AgAuB2C2 in P-3m1, -2% biaxial strain in the (0001) plane / rev-vdW-DF2 / mean atomic volume: 10.9 A^3/atom
Bi1 Ge2 Sb3 Se8 in C222, No. 21 / optB88-vdW / mean atomic volume: 27.8 A^3/atom
Fe2Ni in I4/mmm, started as Fmmm / WC / mean atomic volume: 11.0 A^3/atom
NiAs-type SnCu in P63/mmc, -4.5% uniaxial strain along [0001] / GGA-PBE / mean atomic volume: 18.9 A^3/atom [experimental value: unstrained SnCu (P63/mmc): volume 19.33 Å³/atom (diffraction)]
hexagonal ReB2 in P63/mmc / r²SCAN / mean atomic volume: 9.1 A^3/atom [experimental value: volume 9.08 Å³/atom (diffraction)]
copper tin telluride Cu2SnTe3 in Cc, No. 9 / r²SCAN / mean atomic volume: 28.7 A^3/atom
O8 Si1 Sn6 in P63mc, No. 186, (0001) plane strained biaxially by -2.4% / SevenNet-l3i5 (machine-learned potential) / mean atomic volume: 18.5 A^3/atom [experimental value: unstrained O8 Si1 Sn6 (P63mc): volume 18.77 Å³/atom (diffraction)]
Li-La-Ag compound LiLaAg2 in P4/mmm, No. 123 / GGA-PBEsol / mean atomic volume: 22.3 A^3/atom
HfZrW2Cr2 in Imm2 / GGA-PBEsol / mean atomic volume: 16.2 A^3/atom
ordered CdSe0.5Te0.5 in R3m, No. 160, (0001) plane strained biaxially by +1.2% / GGA-PBE / mean atomic volume: 33.4 A^3/atom
hafnium nitride HfN in P63mc, No. 186 / revPBE / mean atomic volume: 15.1 A^3/atom [experimental value: HfN (Fm-3m): volume 11.53 Å³/atom (diffraction)]
Bi1 Ge1 Sb1 Se4 in I-4m2, No. 119 / PET-MAD-S 1.6 (machine-learned potential) / mean atomic volume: 26.9 A^3/atom
Pb2SiN2Cl2 in C2/m, at 2 GPa / GGA-PBEsol / mean atomic volume: 19.1 A^3/atom
titanium silicide TiSi in Cmmm, No. 65, -2% uniaxial strain parallel to [001] / GGA-PBEsol / mean atomic volume: 14.1 A^3/atom
cadmium sulfide CdS in P63mc, No. 186, under 0.5 GPa pressure / RPBE / mean atomic volume: 26.9 A^3/atom [experimental value: CdS (F-43m) at ambient pressure: volume 24.81 Å³/atom (diffraction)]
CuReS2Se2 in P3m1 / rev-vdW-DF2 / mean atomic volume: 18.1 A^3/atom